Computed values

As measured, TbVO4 (I41/amd) has a volume of 13.58 Å³/atom (diffraction). Within optB88-vdW, TbVO4 (I41/amd) is found to have an average volume per atom of 14 Å³ per atom.
When Bi12GeO20 (I23) is measured, the bulk modulus is 63.3 GPa. Within PBE+D3, sillenite Bi12GeO20 is found to have a bulk modulus K of 59 GPa.
When OsO2 (P42/mnm) is measured, a = 4.5, c = 3.184 Å (diffraction). Within revPBE+D3, rutile OsO2 is found to have a length of lattice vector a of 4.487 angstrom and a lattice parameter c of 3.200 angstrom.
As measured, Pt (Fm-3m) has a C44 of 76.5 GPa (single crystal, 300 K). face-centered cubic Pt was studied in DFT (LDA), where its C33 equals 380 GPa, its C44 equals 76.7 GPa and its C66 equals 76.7 GPa.
When TmIn3 (Pm-3m) is measured, a = 4.549 Å (diffraction). L12 TmIn3 was studied in vdW-DF-cx, where its length of lattice vector a equals 4.544 angstrom.
Experiment gives LaAg (Pm-3m) a = 3.814 Å (CsCl type, polycrystal, 298 K, X-ray diffraction). CsCl-type LaAg was studied in DFT-PBE, where its length of lattice vector a equals 3.832 angstrom.
Within BEEF-vdW, D022 VNi3 is found to have a magnetic moment of 0.0 μ_B/atom.
HgIn2Te4 (I-42m) was studied in DFT-r2SCAN, where its atomisation energy per atom equals 2.46 eV per atom.
Within DFT (LDA), triclinic CuWO4 (P-1, triclinic) is found to have an isotropic shear modulus of 59.9 GPa, a polycrystalline Young's modulus E of 156 GPa, a ν_iso of 0.304, a C11 of 204 GPa, a C12 of 129 GPa and a C13 of 119 GPa.
When Ca(Al0.5Ta0.5)O3 (alloy, perovskite, P21/c) is measured, the static permittivity is 20 (ceramic, microwave frequency). Ca2AlTaO6 (P21/c) was studied in DFT-PBEsol, where its static relative permittivity equals 22.
Measurements on Ag2CrO4 (Pnma) find a volume of 13.99 Å³/atom (diffraction). orthorhombic Ag2CrO4 was studied in HSE06+D3 (remark: D3 may have made this false), where its average volume per atom equals 14 Å³ per atom.
tetragonal Fe2Ge3 (P-4c2, tetragonal) was studied in B3LYP, where its μ_spin(Fe) equals 2.60 μB.